Simulation summary

SnPb5Ge6 (space group P-4m2) was studied in PET-OMAD-S (machine-learned potential), where its volume equals 31.1 Å³ per atom. ilmenite-type AgBiO<sub>3</sub> (-1.6% biaxial strain in the (0001) plane) was studied in PET-OMAD-S (machine-learned potential), where its volume equals 14.3 Å³ per atom. Experimentally, unstrained AgBiO3 (R-3) has a volume of 14.81 Å³/atom (diffraction). WAs<sub>2</sub> (space group C2/m) (-2.4% biaxial strain in the (010) plane) was studied in PET-OMat-S (machine-learned potential), where its volume equals 17.0 Å³ per atom. Within PBEsol, PtCoOSe (space group R3m) (-0.8% biaxial strain in the (0001) plane) is found to have a volume of 13.3 Å³ per atom.